EuIrSn2 [Cmcm], (010) surface, 11.0 Å film / DFT (PBEsol) / electron work function 2.9 eV
Ru$_2$Co$_3$, (001)-oriented film, parent-cubic {110} orientation, with a thickness of about 13 Å / DFT (PBEsol) / electron work function 4.6 eV
Fe$_4$Al$_3$, (001)-oriented film, film thickness ~10 Å, {100}-oriented with respect to the parent cubic axes, In in place of the outermost Al / HSE06 hybrid DFT (remark: doubtful) / electron work function 3.9 eV
TaSe$_2$ [No. 166], nanosheet, thickness of 2 layers / optB88-vdW / electron work function 5.0 eV; vs experiment: TaSe2 (P63/mmc): work function = 5.5 eV (film, 4 layers, in-situ ultraviolet photoemission)
SrNiAl2 [Cmcm], (110) surface, 7.7 Å film / DFT (PBEsol) / electron work function 2.9 eV
NaCuF$_3$(001) slab [No. 62], slab thickness = 8.1 Å / DFT (PBEsol) (remark: doubtful: the cell isn't fully relaxed) / electron work function 6.0 eV
L10 CoNi(110) slab [No. 123], slab thickness = 8.6 Å / r2SCAN meta-GGA / electron work function 4.7 eV
Ag$_2$Al(001) slab [No. 15], slab thickness = 6.9 Å / r2SCAN meta-GGA / electron work function 4.7 eV